Computed values

With BLYP, we obtain for CuCd(SeO₃)₂ [P2₁/c] (remark: it relaxed far from the starting structure) a cell length a of 7.372 Å, a unit-cell parameter b of 12.613 Å, a unit-cell edge length c of 7.586 Å and an angle between the a and c axes of 96.52 degrees.

Calculations on bcc Fe [Im-3m] with r2SCAN+D3 yield a cell length a of 2.855 Å. Experimentally, it has a = 2.87 Å (α).

Calculations on Cr3C2 [Pnma] with BEEF-vdW yield a cell length a of 5.484 Å, a unit-cell parameter b of 2.794 Å and a unit-cell edge length c of 11.466 Å. Experiment gives Cr3C2 (Pnma) a = 5.533, b = 2.829, c = 11.472 Å (diffraction, on the paper's own axes).

Calculations on Co2FeGa [Fm-3m] with B3LYP yield a cell length a of 5.757 Å. In the lab, it shows a = 5.737 Å (298 K).

Calculations on CdI2-type MnI₂ with optB86b-vdW yield a cell length a of 4.095 Å and a unit-cell edge length c of 6.765 Å. In the lab, it shows a = 4.146, c = 6.829 Å (CdI2 type, 298 K).

With r2SCAN+D4, we obtain for K3B6O10Cl [R3m] a cell length a of 10.054 Å and a unit-cell edge length c of 8.805 Å. Experimentally, it has a = 10.075, c = 8.864 Å (296 K, diffraction).

With vdW-DF2, we obtain for Li₂Pd₃B [P4₃32] a cell length a of 6.989 Å. In the lab, it shows a = 6.7 Å (polycrystal, electron diffraction).

Calculations on EuTiO₃ [Pm-3m] with LDA yield a cell length a of 3.839 Å. In the lab, it shows a = 3.897 Å (perovskite, cubic or pseudocubic cell).

With B3LYP, we obtain for c-Hf₃N₄ a cell length a of 6.791 Å. In experiments on Hf3N4 (I-43d), a = 6.701 Å (Th3P4 type).

With B3LYP, we obtain for NaYTe4O10 [P42/nbc] a cell length a of 9.111 Å and a unit-cell edge length c of 13.706 Å. In the lab, it shows a = 8.934, c = 13.485 Å (298 K, diffraction).

With r2SCAN0, we obtain for PbVO₃Cl [Pnma] a cell length a of 10.204 Å, a unit-cell parameter b of 5.237 Å and a unit-cell edge length c of 7.225 Å. In experiments on it, a = 10.03, b = 5.273, c = 7.173 Å (295 K, powder X-ray diffraction, on the paper's own axes).

With optB88-vdW, we obtain for Cr2SiO4 [Fddd] a cell length a of 5.746 Å, a unit-cell parameter b of 9.652 Å and a unit-cell edge length c of 11.062 Å. As measured, it has a = 5.7, b = 9.585, c = 11.165 Å (diffraction, on the paper's own axes).

With r2SCAN+D4, we obtain for YAu3 [Pmmn] a cell length a of 4.997 Å, a unit-cell parameter b of 6.153 Å and a unit-cell edge length c of 5.099 Å.

With r2SCAN+rVV10, we obtain for orthorhombic EuMnO₃ a cell length a of 5.397 Å, a unit-cell parameter b of 7.657 Å and a unit-cell edge length c of 5.388 Å. As measured, EuMnO3 (Pnma) has a = 5.866, b = 7.448, c = 5.34 Å (diffraction, on the paper's own axes).

With PBE+D3, we obtain for Heusler Cu₂MnIn a cell length a of 6.110 Å. As measured, it has a = 6.186 Å (L2_1 (Heusler)).

Calculations on KTP-type KTiO(AsO₄) with r2SCAN0 yield a cell length a of 13.057 Å, a unit-cell parameter b of 6.544 Å and a unit-cell edge length c of 10.709 Å. As measured, it has a = 13.138, b = 6.582, c = 10.787 Å (diffraction, on the paper's own axes).

Calculations on CsInTe₂ [C2/c] with PBEsol yield a cell length a of 12.346 Å, a unit-cell parameter b of 12.347 Å, a unit-cell edge length c of 18.066 Å and an angle between the a and c axes of 101.09 degrees.

With B3LYP, we obtain for Li₂MoO₄ [R-3] a cell length a of 14.445 Å and a unit-cell edge length c of 9.622 Å. Experiment gives Li2MoO4 (R-3) a = 14.338, c = 9.588 Å.

With PBE0, we obtain for fcc Pb a cell length a of 4.979 Å. Experiment gives Pb (Fm-3m) a = 4.95 Å (fcc (A1), 293 K, 99.99% purity, X-ray diffraction).

With HSEsol, we obtain for BiCuOSe [P4/nmm] a cell length a of 3.878 Å and a unit-cell edge length c of 8.888 Å. Experiment gives it a = 3.921, c = 8.913 Å (298 K).

With PBEsol, we obtain for dolomite CaMg(CO₃)₂ a cell length a of 4.811 Å and a unit-cell edge length c of 15.912 Å. Experimentally, CaMg(CO3)2 (R-3) has a = 4.808, c = 16.01 Å (dolomite, 299 K, X-ray diffraction).

Calculations on PbFeO(BO₃) [Pnma] with HSEsol yield a cell length a of 7.119 Å, a unit-cell parameter b of 5.941 Å and a unit-cell edge length c of 8.189 Å. In the lab, it shows a = 6.984, b = 5.974, c = 8.345 Å (diffraction, on the paper's own axes).

Calculations on α-Sb₂O₃ with r2SCAN yield a cell length a of 11.303 Å. As measured, it has a = 11.116 Å (diffraction).

With PBE, we obtain for benitoite-type BaTiSi₃O₉ a cell length a of 6.710 Å and a unit-cell edge length c of 9.883 Å. Experimentally, it has a = 6.61, c = 9.72 Å (benitoite).

Calculations on YbAl₂ [Fd-3m] with PBE yield a cell length a of 7.879 Å. As measured, YbAl2 (Fd-3m) has a = 7.884 Å (powder XRD).

With vdW-DF-cx, we obtain for EuCdGeSe₄ [Ama2] a cell length a of 10.576 Å, a unit-cell parameter b of 10.381 Å and a unit-cell edge length c of 6.676 Å. When it is measured, a = 10.752, b = 10.627, c = 6.674 Å (293 K, X-ray diffraction, on the paper's own axes).

With AM05, we obtain for Tl₃AsSe₃ [R3m] a cell length a of 9.945 Å and a unit-cell edge length c of 7.117 Å. Experimentally, it has a = 9.87, c = 7.094 Å (diffraction).

Calculations on α-Ta₅Si₃ [I4/mcm] with PBEsol yield a cell length a of 6.504 Å and a unit-cell edge length c of 11.812 Å. As measured, it has a = 6.516, c = 11.873 Å (α, Cr5B3 type).

Calculations on tetragonal Na₃SbS₄ with revPBE yield a cell length a of 7.378 Å and a unit-cell edge length c of 7.571 Å. Experiment gives Na3SbS4 (P-421c) a = 7.145, c = 7.277 Å (tetragonal).

With r2SCAN0, we obtain for marcasite-type CrSb₂ a cell length a of 6.250 Å, a unit-cell parameter b of 7.031 Å and a unit-cell edge length c of 3.252 Å. Measurements on it find a = 6.027, b = 6.874, c = 3.272 Å (diffraction, on the paper's own axes).

With r2SCAN, we obtain for RbH₂PO₄ [I-42d] a cell length a of 7.566 Å and a unit-cell edge length c of 7.267 Å. In the lab, it shows a = 7.607, c = 7.299 Å (paraelectric tetragonal, 298 K, neutron diffraction).

Calculations on TmNi2B2C [I4/mmm] with rev-vdW-DF2 yield a cell length a of 3.479 Å and a unit-cell edge length c of 10.467 Å. Measurements on it find a = 3.487, c = 10.586 Å (295 K, neutron diffraction).